Simulation summary

Crystal  Space group  Case  lab value  Method  Remark  Result
tetragonal PNbS4  I-4  -2% (001) biaxial strain  -  PBEsol  -  relative change in the (001) interplanar spacing 2.072 %
Hf5Te4  I4/m  -  -  r²SCAN  -  ρ 10.74 g/cc; average distance from each atom to its closest neighbor 2.923 Å; a-axis length 10.70 Å; cell parameter along the c axis 3.787 Å; average distance from the Hf site to its first coordination shell 3.007 Å
tetragonal Li2Ni2CS  P4mm  -  -  MACE-MPA-0 (machine-learned potential)  -  bulk modulus B_0 74 GPa
orthorhombic Ga2AlAs3  Imm2  +1.6% (001) biaxial strain  -  PET-OMat-S (machine-learned potential)  without LO-TO splitting  highest optical phonon frequency at Γ 336 1/cm
cubic LiPdIn2  Fm-3m  -  -  PBEsol  without LO-TO splitting  highest optical phonon frequency at Γ 322 1/cm
hcp Ni  P63/mmc  -  Ni (Fm-3m): saturation moment per atom 0.616 μB (extrapolated to 0 K)  WC  -  total magnetic moment per atom 0.61 μB/atom
monoclinic W4Se5Te3  Pm  -  -  HSE06@PBE  -  computed min. direct gap 1.299 eV
monoclinic In2GaBN4  Pm  -  -  LAK  -  orientationally averaged effective hole mass (harmonic average) 0.319 m0
millerite (NiS)  R3m  -1% (0001) biaxial strain  unstrained NiS (millerite, R3m): a = 9.589, c = 3.165 Å (hexagonal setting, crystal structure quoted from earlier work); unstrained NiS (γ (millerite), R3m): density 5.348 g/cm³ (298 K, precipitated from weakly acid solution, X-ray lattice constants)  PBEsol  -  a-axis length 9.320 Å; cell parameter along the c axis 3.117 Å; ρ 5.784 g/cc; average distance from each atom to its closest neighbor 2.191 Å; d_min(Ni–first shell) 2.191 Å; distance from nickel to the furthest atom in its first coordination sphere 2.470 Å
cubic V3Al  Pm-3n  -  -  PBE  -  spin polarization around the Fermi energy -1.94 %; largest local magnetic moment (spin contribution) 0.284 μB
hexagonal AuGaSeTe  P-6m2  keeping the InGaSeTe lattice  -  PBE+D3(BJ)  -  D(E) averaged from about 0.2 eV below to about 0.2 eV above E_F 0.371 states/eV per atom
orthorhombic Zr3N2O3  Cmc2_1  -1.5% (001) biaxial strain  -  PET-OMAD-S+D3(BJ) (machine-learned potential)  -  energy difference ΔE with respect to the unstrained lattice 7.408 meV/atom; mean in-plane stress σ_∥ (positive = tensile) -5.684 GPa
hexagonal SnC  P6_3/mmc  -  -  MACE-MPA-0 (machine-learned potential)  doubtful: it relaxed to a cell whose proportions differ from the given one's by over 8%  bulk modulus B_0 144 GPa
marcasite-type RuP2  Pnnm  -  -  CHGNet 0.3.0 (machine-learned potential)  -  lowest zone-centre optic mode frequency (negative when imaginary) -116.4 1/cm
InGaAlN3  Cm  -  -  PBEsol  -  G_VRH 88.07 GPa; Young's modulus E in the Hill approximation 225.8 GPa; Voigt-Reuss-Hill Poisson ratio ν_VRH 0.282; empirical Vickers hardness estimate 13.30 GPa; polycrystalline longitudinal elastic wave velocity v_l 7.116 km s⁻¹
TiNbO4  Cmmm  -  -  r²SCAN  -  D(E) averaged from about 0.2 eV below to about 0.2 eV above E_F 0.555 states/eV per atom; total energy with respect to the Pmn21 structure 0.78 meV/atom
WC-type NbN  -  under uniaxial strain of -0.5% in the [0001] direction  -  LDA  -  mean transverse normal strain 0.093 %
orthorhombic KLaZr2O6  Pmma  +1.5% (001) biaxial strain  -  PBE  -  a-axis length 5.927 Å; b lattice parameter 8.462 Å; cell parameter along the c axis 5.779 Å; ρ 5.230 g/cc; average distance from each atom to its closest neighbor 2.197 Å; d_min(O–first shell) 2.067 Å
M'-YTaO4  P2/c  -  -  LDA  doubtful: it includes the strain energy of another functional's geometry  total energy with respect to the P-4m2 structure -191.2 meV/atom
TiGeSiO6  P2  -1% biaxial strain in the (001) plane  -  r²SCAN  -  a-axis length 5.224 Å; b lattice parameter 5.871 Å; cell parameter along the c axis 5.463 Å; ρ 2.736 g/cc; average distance from each atom to its closest neighbor 1.673 Å; d_min(Si–first shell) 1.609 Å
trigonal PtSeTe  P3m1  ordered P3m1 structure with 100% unlike-atom pairs  -  r2SCAN+rVV10  doubtful: it includes the strain energy of another functional's geometry  E_rel (reference: P-3m1 ordering, 50% unlike pairs) -14.95 meV/atom
hexagonal MgS  P6_3mc  +2.4% (0001) biaxial strain  unstrained MgS (Fm-3m): volume 17.61 Å³/atom (diffraction)  LDA  -  atomic volume 22.5 Å^3/atom
trigonal Cd6S5Se  P-3m1  -  -  PBE  doubtful: it includes the strain energy of another functional's geometry  formation enthalpy -0.50 eV/atom
HfZrCl8  P-1  -2.4% biaxial strain in the (100) plane  -  optB88-vdW  -  computed bandgap energy 3.39 eV
cubic Hf5SiN8  F-43m  -  -  HSE06@PBE  -  computed min. direct gap 2.292 eV
1T-HfS2  P-3m1  -1.2% (0001) biaxial strain  unstrained HfS2 (1T, P-3m1): a = 3.63, c = 5.854 Å; unstrained HfS2 (hexagonal, P-3m1): density 6 g/cm³  PBE+D3(BJ)  -  a-axis length 3.555 Å; cell parameter along the c axis 5.780 Å; ρ 6.368 g/cc; average distance from each atom to its closest neighbor 2.527 Å; d_min(Hf–first shell) 2.527 Å; distance from hafnium to the furthest atom in its first coordination sphere 2.527 Å
PdMnSb  I-4m2  -  -  SevenNet-0 (machine-learned potential)  not the ground state; doubtful  formation enthalpy -0.30 eV/atom
tetragonal K3TiF7  P4/mbm  -  -  PBEsol  -  formation enthalpy -3.33 eV/atom
tetragonal Cs3ZnCl5  I4/mcm  -  volume 34.39 Å³/atom (292 K, diffraction)  PBEsol  -  atomic volume 33.2 Å^3/atom
tetragonal HfZrO4  P-4m2  -  -  LDA  -  atomic volume 10.7 Å^3/atom
trigonal PbSiSb2  P3m1  -  -  PET-MAD-S 1.6 (machine-learned potential)  -  formation enthalpy 0.34 eV/atom
monoclinic Ga4Al2N5Sb  Pm  -  -  PBEsol  doubtful  D(E) averaged from about 0.4 eV below to about 0.4 eV above E_F 0.107 states/eV per atom